Within r²SCAN+rVV10, P substituting for O (P_O) (site 3 of 3) in brownmillerite-type Sr₂In₂O₅ (10% P) is found to have a net spin moment of the cell of 1 μB and a largest spin moment on one atom of 0.336 μB.

A neutral O interstitial defect (Oᵢ) in ZnSiN₂ [#160] (28-atom cell) was studied in DFT (PBE), where its calculated widest gap near the Fermi level equals 1.692 eV and its calculated gap between filled and empty levels equals 0.000 eV.

CrSBr [#59] was studied in DFT-LDA, where its largest spin moment on one atom equals 3.017 μB. Experimentally, it has an ordered moment of 3.09 μB (orthorhombic FeOCl-type, for Cr, 1.8 K, neutron powder diffraction).

An atomically thin sheet of SnPtSSe₃ [#6] (4 layers) was studied in r²SCAN+rVV10 (remark: doubtful), where its ionization potential equals 5.04 eV.

Within DFT (PBE), Ge substituting for Ga (site 3 of 3) in InGa3O6 [R3] (1 in 12) (remark: doubtful: it includes the strain energy of another functional's geometry) is found to have a substitution energy of 1.85 eV.

Within DFT (PBEsol), a (1 1 0) slab of intermetallic V₂MnFe [#123] (6.0 Å film) (remark: doubtful) is found to have a density of states within about 0.2 eV of the Fermi level of 0.979 states/eV per atom, a spin polarisation near the Fermi level of -30.28 % and a largest spin moment on one atom of 1.147 μB.

Within r2SCAN meta-GGA, IrO2 [Pa-3] is found to have a formation energy of -0.86 eV/atom. Experiment gives IrO2 (P42/mnm) a formation enthalpy of -250 kJ/mol.

Within r2SCAN meta-GGA, Au substituting for Pt (Au_Pt) in intermetallic Mo₆PtAl [#200] (1 in 4) is found to have a density of states within about 0.4 eV of the Fermi level of 0.619 states/eV per atom.

Within DFT (PBEsol), the (110) surface of CdZnO2 [P4/mmm] (9.1 Å film) is found to have a surface energy of 0.50 J/m2.

intermetallic Th₂Cu [#140] was studied in r2SCAN meta-GGA, where its volume equals 25.5 Å³/atom. As measured, it has a volume of 26.00 Å³/atom (diffraction).

A (112̄0) slab of intermetallic PdNiIn₃ [#156] (4.4 Å film) was studied in PET-OMat-S (machine-learned potential), where its surface energy equals 0.76 J/m2.

Within HSE06 hybrid DFT, Pb substituting for Ga (site 1 of 2) in In3Ga2AlP6 [P3m1] (1 in 6) (remark: doubtful: the moment doesn't fit the electron count, so bands are partly filled on this k-mesh) is found to have a calculated widest gap near the Fermi level of 0.666 eV, a calculated gap between filled and empty levels of 0.000 eV, a net spin moment of the cell of 0.500 μB and a largest spin moment on one atom of 0.055 μB.

rutile MgF2 [P42/mnm] was studied in PBE0@PBE, where its calculated widest gap near the Fermi level equals 10.18 eV and its calculated gap between filled and empty levels equals 10.18 eV. In experiments on it, the band gap is 12.0 eV.

Within revPBE, intermetallic CoAl [#166] is found to have a density of states within about 0.2 eV of the Fermi level of 0.901 states/eV per atom, a mean Fermi velocity of 3.305 10⁵ m/s, a spin polarisation near the Fermi level of -43.46 % and a largest spin moment on one atom of 0.742 μB.

A neutral H interstitial defect (Hᵢ) in YSc₂Al₂N₅ (yttrium scandium aluminum nitride) [#12] (30-atom cell, from the pure elements) was studied in r2SCAN meta-GGA (remark: doubtful: it includes the strain energy of another functional's geometry), where its formation energy equals 2.37 eV.

Within Stillinger-Weber (force field), Cd2Zn3S3Te2 [R3m] is found to have a lowest optical phonon at the zone centre (negative if imaginary) of 39.30 cm⁻¹.